At the MS-PBEl level, F6PbW (Fm-3m) (remark: doubtful: the average over energy may be far from the value at the Fermi level itself, and can even change the other way) shows a density of states within about 0.2 eV of the Fermi level of 1.993 states/eV per atom.
At the PBEsol+SOC level, Co2CuTa3 (P-3m1) shows a density of states within about 0.2 eV of the Fermi level of 0.808 states/eV per atom.
According to DFT-r2SCAN, CaCu3Si (I4mm) has a density of states within about 0.2 eV of the Fermi level of 0.406 states/eV per atom, a Drude plasma energy (mean over directions) of 5.498 eV, a Drude plasma energy (in the basal plane) of 5.285 eV, a Drude plasma energy (along c) of 5.902 eV, a resistivity times mean free path, ρλ (mean over directions) of 11.76 10⁻¹⁶ Ω m² and a resistivity times mean free path, ρλ (in the basal plane) of 12.31 10⁻¹⁶ Ω m².
At the HSEsol level, Mg2PRh2 (P4/mbm) shows a density of states within about 0.2 eV of the Fermi level of 0.331 states/eV per atom.
At the LAK level, delta-AuSn (under uniaxial strain of -0.5% in the [11-20] direction) shows a density of states within about 0.2 eV of the Fermi level of 0.306 states/eV per atom and a mean Fermi velocity of 11.84 10⁵ m/s.
According to DFT-r2SCAN, Pt3Ag5 (R-3m) (remark: doubtful) has a density of states within about 0.2 eV of the Fermi level of 0.338 states/eV per atom.
At the DFT-PBEsol level, MoZn3 (Pmm2) (in the MoPd3 lattice) shows a density of states within about 0.2 eV of the Fermi level of 0.385 states/eV per atom, a mean Fermi velocity of 4.311 10⁵ m/s, a Drude plasma energy (mean over directions) of 3.855 eV and a resistivity times mean free path, ρλ (mean over directions) of 16.54 10⁻¹⁶ Ω m².
According to DFT (LDA), SnHgSe2 (Pmmn) has a density of states within about 0.2 eV of the Fermi level of 0.063 states/eV per atom.
At the LDA (VWN) level, rock-salt hafnium nitride (under uniaxial strain of +1.2% in the [111] direction) shows a density of states within about 0.2 eV of the Fermi level of 0.307 states/eV per atom and a mean Fermi velocity of 10.76 10⁵ m/s.
At the HISS level, AlNbTi (P6_3/mmc) shows a density of states within about 0.2 eV of the Fermi level of 0.263 states/eV per atom.
According to HSEsol, HgPb4S3Se2 (I4mm) has a density of states within about 0.2 eV of the Fermi level of 0.030 states/eV per atom.
At the LDA+SOC level, Zn5Zr (Cmmm) shows a density of states within about 0.2 eV of the Fermi level of 0.372 states/eV per atom.
According to SCAN+rVV10, Ta5Rh (P4/mmm) (+2% biaxial strain in the (001) plane) has a density of states within about 0.2 eV of the Fermi level of 0.736 states/eV per atom, an energy relative to the unstrained cell of 12.51 meV/atom and a mean in-plane stress, positive in tension of 6.059 GPa.
According to OFR2, N2OSnV4 (P-6m2) has a density of states within about 0.2 eV of the Fermi level of 0.836 states/eV per atom.
At the TM level, HfSSe3Ti (P3m1) (under an applied pressure of 1 GPa) shows a density of states within about 0.2 eV of the Fermi level of 0.137 states/eV per atom.
According to rev-vdW-DF2, zirconium diselenide (P6_3/mmc) has a density of states within about 0.2 eV of the Fermi level of 0.291 states/eV per atom and an energy relative to the R-3m structure of 142.5 meV/atom.
At the r²SCAN+D3(BJ) level, B2NbSc (Amm2) shows a density of states within about 0.2 eV of the Fermi level of 0.536 states/eV per atom, a mean Fermi velocity of 3.637 10⁵ m/s, a Drude plasma energy (mean over directions) of 4.374 eV and a resistivity times mean free path, ρλ (mean over directions) of 11.57 10⁻¹⁶ Ω m².
At the DFT-HSE06 level, Cu3SiZr2 (R-3m) shows a density of states within about 0.2 eV of the Fermi level of 0.352 states/eV per atom, a spin polarisation near the Fermi level of -7.04 % and a largest spin moment on one atom of 0.795 μB.
According to DFT (LDA), B2 RuTi has a density of states within about 0.2 eV of the Fermi level of 0.271 states/eV per atom and a mean Fermi velocity of 7.033 10⁵ m/s.
At the DFT-PBEsol level, CaSbZr (P4/nmm) shows a density of states within about 0.2 eV of the Fermi level of 0.358 states/eV per atom, a shear modulus (Hill average) of 36.21 GPa, a Young's modulus (Hill average) of 91.52 GPa, an elastic constant C11 of 104.5 GPa, an elastic constant C12 of 61.22 GPa and an elastic constant C13 of 33.37 GPa.
At the SOGGA level, Zr2TaN3 (Immm) shows a density of states within about 0.2 eV of the Fermi level of 0.341 states/eV per atom.
According to optB88-vdW, D03 Fe3Ge (+2.4% strain along [111], no Poisson relaxation) has a density of states within about 0.2 eV of the Fermi level of 0.842 states/eV per atom, a mean Fermi velocity of 2.699 10⁵ m/s, a spin polarisation near the Fermi level of -21.93 %, a largest spin moment on one atom of 2.535 μB, an energy relative to the unstrained cell of 6.834 meV/atom and a uniaxial stress, positive in tension of 7.420 GPa. Measurements on unstrained Fe3Ge (Pm-3m) find an ordered moment of 2.2 μB (for Fe, by magnetisation measurements).
According to DFT-r2SCAN, Ba2O (P4/nmm) has a density of states within about 0.2 eV of the Fermi level of 0.533 states/eV per atom.
At the DFT-PBEsol level, Ge2NbV2W (P4mm) shows a density of states within about 0.2 eV of the Fermi level of 0.725 states/eV per atom.